Calculated properties

monoclinic HfO₂(010) slab [No. 14], 5.2 Å slab / GGA-PBE (remark: doubtful: the cell's symmetry or starting geometry may have kept it from a lower structure) / ionization potential 3.82 eV
SnSi(100) slab [No. 51], slab thickness 6.4 Å, H-passivated / GGA-PBE / ionization potential 3.87 eV
SiO₂(100) slab [No. 4], 4.4 Å slab / PBE0@PBE / ionization potential 10.13 eV [observed: SiO2 (amorphous): ionisation energy = 9.4 eV]
InAlPSb(11-20) slab [No. 156], 4.3 Å slab / GGA-PBE / ionization potential 5.27 eV
SnO [No. 31], two-dimensional structure, 2 ML / LDA / ionization potential 5.41 eV [observed: SnO (P4/nmm): ionisation energy = 4.65 eV (film, p-type, measured in air, photoelectron spectroscopy in air)]
Bi₂AsSbSe₃Te₃, two-dimensional structure / r²SCAN (remark: doubtful) / ionization potential 5.72 eV
CsCNS, (100) film, about 8 Å thick / SCAN / ionization potential 5.67 eV
delafossite AgAlO₂(11-20) slab [No. 166], 7.2 Å slab / LDA / ionization potential 5.49 eV
BiSb₅Se₃Te₆ [No. 8], two-dimensional structure, 2 ML / HSE06@PBE / ionization potential 5.03 eV
clinopyroxene MgGeO₃(001) slab [No. 15], 7.6 Å slab / HSE06@PBE / ionization potential 7.94 eV
CdTiCl₆, Nb replacing Ti in a sheet, substituted fraction x = 1/4 / HSE / ionization potential 6.36 eV
In₂SeS [No. 186], two-dimensional structure, 2 ML / HSE06@PBE (remark: doubtful) / ionization potential 6.48 eV
molybdomenite (PbSeO₃), two-dimensional structure, 3 ML / rVV10 / ionization potential 5.99 eV
InGaSSe [No. 160], two-dimensional structure, 4 ML / PBE+D3 (remark: doubtful) / ionization potential 4.55 eV
MoSSe [No. 164], two-dimensional structure, 3 ML / r²SCAN+D3(BJ) (remark: doubtful) / ionization potential 4.84 eV
Ge₃Si(11-20) slab [No. 156], slab thickness 10.0 Å, H-passivated / GGA-PBE / ionization potential 4.57 eV
BAs [No. 42], two-dimensional structure, 4 ML / r²SCAN / ionization potential 4.84 eV
HfSiO₄(010) slab [No. 65], 13.0 Å slab / revPBE / ionization potential 7.07 eV
NaBiS2 [R-3m], (11-20) surface, 4.0 Å film / r²SCAN / ionization potential 5.07 eV
zinc-blende InP(110) slab, 10.5 Å slab / GGA-PBE / ionization potential 5.19 eV [observed: ionisation energy = 5.69 eV ((110) face, photoelectric threshold)]
A-type Sc₂O₃(0001) slab, 16.6 Å slab / HSE / ionization potential 7.97 eV
PtS₂, two-dimensional structure / HSE / ionization potential 7.02 eV
BiSb₃O₄Br₄, two-dimensional structure / GGA-PBEsol (remark: doubtful) / ionization potential 6.53 eV
CrBr2 [C2/m], sheet, 4 layers / r²SCAN+rVV10 (remark: not the ground state) / ionization potential 5.25 eV
InGa5Te5Se, sheet / GGA-PBEsol (remark: doubtful) / ionization potential 5.29 eV
YbTe [Fm-3m], (001) surface, 6.2 Å film / r²SCAN (remark: doubtful) / ionization potential 3.00 eV
InAl2GaAs3Sb [Cm], (010) surface, 8.3 Å film / LDA / ionization potential 5.14 eV
Cd₃ZnSe₂Te₂(010) slab [No. 8], 11.1 Å slab / GGA-PBE / ionization potential 5.42 eV
Y₂TeO₆(10-11) slab [No. 148], 9.8 Å slab / GGA-PBE / ionization potential 5.94 eV
GaAlNP(11-20) slab [No. 156], 8.6 Å slab / revPBE / ionization potential 4.81 eV
Ga2AlPAs2 [Imm2], (010) surface, 6.0 Å film / GGA-PBE / ionization potential 5.18 eV
Cd2SnO4 [Pbam], (010) surface, 15.2 Å film / optB88-vdW / ionization potential 6.12 eV